{"formula": "ZrTiIr", "sg": "Imma", "xc": "DFT-r2SCAN", "volume per atom [Å3/atom]": 17.5}
{"formula": "Ir2Si", "sg": "Fm-3m", "xc": "DFT-HSE06", "bulk modulus [GPa]": 283}
{"formula": "Ca2Cd3Se4Te", "sg": "Cm", "case": "+0.75% uniaxial deformation along [100]", "xc": "DFT-HSE06", "remark": "without LO-TO splitting", "top zone-centre optical mode [1/cm]": 200}
{"formula": "MoNi4", "sg": "I4/m", "xc": "PET-OMAD-S (machine-learned potential)", "volume per atom [Å3/atom]": 11.2, "observed": "volume 11.66 Å³/atom (diffraction)"}
{"formula": "RbB3S5", "sg": "P1", "case": "in the KB3S5 lattice", "xc": "DFT-HSE06", "theoretical bandgap energy [eV]": 3.52}
{"formula": "Ba2GeAl", "sg": "R3m", "xc": "vdW-DF3-opt2", "volume per atom [Å3/atom]": 37.3}
{"formula": "Nb4VCrMn6", "sg": "I4/mmm", "xc": "DFT-HSE06", "theoretical bandgap energy [eV]": 0.00}
{"formula": "Cu4Zn2Si2Se7S", "sg": "Pm", "xc": "TM", "remark": "doubtful: it includes the strain energy of another functional's geometry", "formation energy from the elements [eV per atom]": -0.34}
{"formula": "La2Pd2GeAs", "sg": "P-6m2", "case": "at 4 GPa", "xc": "r²SCAN+D3(BJ)-ATM+SOC", "volume per atom [Å3/atom]": 21.7}
{"formula": "Ti4SnC2Se", "sg": "P-6m2", "xc": "MACE-MPA-0 (machine-learned potential)", "softest optical mode frequency at q = 0 (negative if unstable) [1/cm]": 78.84}
{"formula": "AlGaN2", "sg": "P-4m2", "case": "3:3 superlattice", "xc": "PET-OMat-S (machine-learned potential)", "volume per atom [Å3/atom]": 11.2}
{"formula": "Pt2CuAl", "sg": "P4/mmm", "xc": "DFT-r2SCAN", "ab-plane electron-phonon resistivity at 300 K [micro-ohm cm]": 12.26, "c-axis resistivity due to electron-phonon scattering at 300 K [micro-ohm cm]": 8.943, "electron-phonon interaction constant lambda": 0.170, "average distance an electron travels between collisions at 300 K [nm]": 19.70}
{"formula": "Ga2Al2AsSb3", "sg": "P3m1", "xc": "DFT-HSE06", "bulk modulus [GPa]": 58}
{"formula": "RbAgTiF6", "sg": "P312", "xc": "DFT-r2SCAN", "theoretical density [g/cm3]": 3.498, "mean distance to the closest neighbouring atom [Å]": 2.047, "unit-cell parameter a [Å]": 5.962, "mean bond length between the Rb site and its 6 nearest neighbours [Å]": 2.831}
{"formula": "S", "sg": "Cmme", "xc": "r²SCAN+D3(BJ)", "softest optical mode frequency at q = 0 (negative if unstable) [1/cm]": 65.66}
{"formula": "AgCs2GaF6", "sg": "P-3m1", "xc": "PET-MAD-S 1.6 (machine-learned potential)", "formation energy from the elements [eV per atom]": -2.67}